First-principles data

silver indium telluride (space group R-3m) was studied in r2SCAN meta-GGA, where its bulk modulus equals 56 GPa. As measured, AgInTe2 (I-42d) has a bulk modulus of 34.01 GPa (powder). Within MACE-MPA-0 (machine-learned potential), Pb3GeSn2 (space group Cm) is found to have a bulk modulus of 31 GPa. Within PET-MAD-S 1.6 (machine-learned potential), Ga3P2As (space group Imm2) (with the lattice vectors of In3P2As) is found to have a bulk modulus of 24 GPa. NaCl-type manganese telluride was studied in DFT (PBE) (remark: not the ground state), where its bulk modulus equals 43 GPa. As measured, MnTe (P63/mmc) has a bulk modulus of 54 GPa. Within r2SCAN meta-GGA, GaAlPSb (space group Pmm2) is found to have a bulk modulus of 68 GPa. Cd2ZnF6 (space group P-3m1) was studied in DFT (PBEsol), where its bulk modulus equals 112 GPa. Within MACE-MPA-0 (machine-learned potential), CdHgZnTe3 (space group P3m1) is found to have a bulk modulus of 37 GPa. Within DFT-LDA, wurtzite AlN (space group P63mc) is found to have a bulk modulus of 205 GPa. In experiments on it, the bulk modulus is 220 GPa (wurtzite). Within MACE-MPA-0 (machine-learned potential), AsTe (space group Fm-3m) is found to have a bulk modulus of 55 GPa. Within DFT (PBEsol), indium monosulfide (space group Fm-3m) is found to have a bulk modulus of 67 GPa. Within PET-OMAD-S (machine-learned potential), Cd3Hg3SSe5 (space group P3m1) is found to have a bulk modulus of 52 GPa. MgZn5O6 (space group Cm) was studied in MACE-MPA-0 (machine-learned potential), where its bulk modulus equals 129 GPa. Within PET-OMat-S (machine-learned potential), VCo2Pb (space group Fm-3m) is found to have a bulk modulus of 143 GPa. Within EAM (force field), CoAl3 (space group P4/mmm) is found to have a bulk modulus of 87 GPa. Mg2PbP2 (space group P-4m2) was studied in MACE-MPA-0 (machine-learned potential), where its bulk modulus equals 61 GPa. MgGeCS (space group Pmm2) was studied in DFT (PBEsol), where its bulk modulus equals 94 GPa.